DFT results

| Compound | Symmetry | lab value | Theory | Remark | Result |
|---|---|---|---|---|---|
| ScAsO3(10-11) | R3m | - | r2SCAN | - | surface energy 0.74 J/m2 |
| LiMnCl3 | C2/m | - | r2SCAN | - | density 2.66 g/cm³; formation energy with respect to competing phases 20 meV atom⁻¹; E_coh 3.52 eV atom⁻¹ |
| Er2GaTe | Cmcm | - | r2SCAN | - | volume per atom 25.5 Å^3/atom |
| Na2SeO4 | Fddd | refractive index 1.52 (powder, at 589 nm, middle principal value, grain immersion) | r2SCAN, on the structure from HSE06, of the electrons alone, at long wavelengths | - | index of refraction computed with r²SCAN 1.531; r2SCAN birefringence 0.023 |
| SrRhP | P21/c | - | r2SCAN+rVV10 | - | modulus of rigidity 28 GPa; Young's modulus E 75 GPa |
| Er6Ni2Ga | Immm | - | r2SCAN | 4f moments left out | magnetic moment per atom 0.00 Bohr magnetons per atom |
| Lu3GaO6 | R-3 | - | HSE06 | - | calculated E_gap 5.63 eV |
| Tm4ZrN5 | C2/m | - | r2SCAN | - | density 10.51 g/cm³; formation energy with respect to competing phases -2 meV atom⁻¹; electronic DOS g(EF) 0.13 per eV per atom |